trigonal Co6TiSi6 in P-31m, No. 162; PBEsol; a-axis length 4.806 Å; lattice constant c 7.403 Å
MgScHf in P4/nmm, (100) surface, 9.5 Å film; PBEsol; computed band gap Eg 0.00 eV
rhombohedral Rh6LaSe8 in R-3, No. 148, C_i^×, periodic cell with 30 atoms; PBEsol; density of states within about 0.4 eV of the Fermi energy 0.440 states/eV per atom
orthorhombic scandium(III) selenide in Fddd, No. 70; MACE-MPA-0 (machine-learned potential); volume 24.6 Å^3/atom
orthorhombic SnSr2S3Se in Ama2, No. 40, H_i^×, periodic cell with 28 atoms; HSE06; computed maximum gap around the Fermi energy 1.434 eV; computed highest occupied to lowest unoccupied eigenvalue gap 0.918 eV; total magnetization of the cell 1 Bohr magnetons; largest on-site spin moment 0.190 Bohr magnetons
monoclinic ZnSr2TeO6 in C2/m, No. 12, Ag_Zn, 1/4 substitution; PBEsol; substitutional energy 3.71 eV
rhombohedral SnPd4Sc2Mg(11-20) in R-3m, No. 166, d_slab = 9.1 Å; r²SCAN; average nearest-neighbor distance 2.708 Å; height difference between the highest and lowest nuclei in the film 7.098 Å; minimum interatomic distance 2.651 Å
tetragonal Hf3Te2 in I4/mmm, No. 139, vanadium replacing hafnium (10-fold site), 1/15 substitution; HSE06+D3(BJ); density of states within about 0.4 eV of the Fermi energy 0.348 states/eV per atom
tetragonal ordered Fe3Ga0.5Al0.5 in P4/mmm, No. 123; HSE06 (remark: doubtful: it relaxed to a cell whose proportions differ from the given one's by over 8%); bulk modulus 131 GPa
Fe3NiGa12 in Amm2; MACE-MPA-0 (machine-learned potential); polycrystalline shear wave velocity 2.709 km/s; Debye temperature (elastic) 356.5 K
CsCu3O2 in P-3m1, Mn substituting for Cu, 1 in 18; HSE06; substitutional energy -0.30 eV
tetragonal NiPt4Co in P4/mmm, No. 123; AM05; net spin moment 0.65 Bohr magnetons per atom
trigonal Cd2MgSSe2 in P3m1, No. 156; r²SCAN; computed smallest direct gap 1.377 eV
rhombohedral ZnK4Sb2(10-10) in R-3m, No. 166, d_slab = 8.6 Å; HISS+SOC; electron affinity (EA) 1.65 eV
orthorhombic Ga6InAs5Sb2 in Imm2, No. 44, V_As^× (site 5 of 5), 28-site supercell, all Δμ = 0 relative to the elemental phases; PBEsol; defect formation enthalpy ΔHf 2.70 eV
monoclinic Mg5P8 in C2/m, No. 12, V_P^× (site 3 of 3), 26-atom supercell, P-rich conditions; SevenNet-l3i5 (machine-learned potential); defect formation enthalpy ΔHf 0.90 eV
tetragonal PtGdSi in I41md, No. 109; HISS; computed band gap Eg 0.00 eV
tetragonal chromium nitride(1 0 1) in I4/m, No. 87, d_slab = 8.5 Å; SOGGA; vacuum work function 4.11 eV
ZnAl in P4/nmm, neutral Al vacancy, 32-atom cell, Zn-rich; PBEsol; defect formation enthalpy ΔHf 0.65 eV
zircon-type scandium vanadate in I41/amd, No. 141, La_V, 25% La-doped; r²SCAN; computed maximum gap around the Fermi energy 1.428 eV; computed highest occupied to lowest unoccupied eigenvalue gap 1.428 eV; vs experiment: undoped ScVO4 (I41/amd): optical gap 3.49 eV (77 K, lowest band of the luminescence excitation spectrum)
delafossite CuFeO2 in R-3m; mBEEF; density of states within about 0.4 eV of the Fermi energy 0.227 states/eV per atom; near-EF spin polarization -18.19 %; largest on-site spin moment 4.116 Bohr magnetons; vs experiment: ordered moment 4.4 μB (for Fe, by neutron diffraction)
CaZnGe in P31m, neutral Zn-on-Ge antisite (3-fold site), 27-atom cell; r²SCAN+D3(BJ)+SOC; density of states within about 0.4 eV of the Fermi energy 0.206 states/eV per atom
triclinic LiHAlPO5 in P-1, No. 2, Si_Al (site 1 of 2), 1/4 substitution; GW (G0W0 from r²SCAN); computed maximum gap around the Fermi energy 5.287 eV; computed highest occupied to lowest unoccupied eigenvalue gap 2.050 eV
YLuF6 in Fm-3m, neutral Y interstitial, 32-atom cell, from the pure elements; optB86b-vdW (remark: doubtful: it includes the strain energy of another functional's geometry); defect formation enthalpy ΔHf 2.56 eV